Computed values

mercury beryllium telluride HgBe4Te5 (I-4, #82)
functional: PET-OMat-S (machine-learned potential)
lowest ω_opt(Γ) (< 0 if imaginary): 56.77 1/cm

Br3Cl3Cs2Ga2 (Fmm2, #42)
functional: PBEsol
atomic volume: 30.1 Å³/atom

lead germanide Pb3Ge13 (P3m1, #156), applied [1-100]–[0001] shear of +1.5%
functional: PBE
calculated VBM–CBM gap: 0.00 eV

NbS4Se4W3 (Pm, #6), -1.5% strain applied along the [010] axis
functional: r2SCAN+D3(BJ)
distance from Nb to its farthest first-shell neighbor: 2.588 Å
average Poisson strain: 0.272 %

3C-SiC (F-43m)
functional: GW (G0W0 from PBE)
calculated VBM–CBM gap: 2.23 eV
experiment: band gap 2.2 eV (β (cubic, diamond-type))

chromium gallium phosphide Cr3GaP (Pm-3m, #221)
functional: PBEsol
DOS within ~0.2 eV of EF: 0.875 states/eV per atom
spin polarization around the Fermi energy: -21.67 %
Voigt–Reuss–Hill shear modulus: 43.71 GPa
Young's modulus (Voigt–Reuss–Hill average): 116.3 GPa
second-order elastic constant C11: 315.1 GPa
second-order elastic constant C12: 14.42 GPa

NaLiSc2Se4 (P4/mmm)
functional: PET-OMAD-S (machine-learned potential)
second-order elastic constant C44: 28.32 GPa

zinc-blende magnesium selenide (F-43m, #216)
functional: PET-OMat-S (machine-learned potential)
Voigt–Reuss–Hill shear modulus: 15.52 GPa
Young's modulus (Voigt–Reuss–Hill average): 41.78 GPa
second-order elastic constant C11: 57.52 GPa
second-order elastic constant C12: 39.11 GPa
second-order elastic constant C44: 22.02 GPa
VRH Poisson's ratio: 0.346

thallium scandium sulfide TlScS2 (P6_3/mmc, #194)
functional: PBEsol
calculated VBM–CBM gap: 0.76 eV
experiment: band gap 1.51 eV (optical)

As3Sb (Pm, #6)
functional: PBEsol
bulk modulus B: 52 GPa

rock-salt titanium mononitride, +2% uniaxial deformation along [001], cell otherwise fixed
functional: PW91
remark: without LO-TO splitting
ω_max(Γ): 501 1/cm

Ni-Au compound NiAu7 (Fm-3m, #225)
functional: EAM (force field)
lowest ω_opt(Γ) (< 0 if imaginary): 41.76 1/cm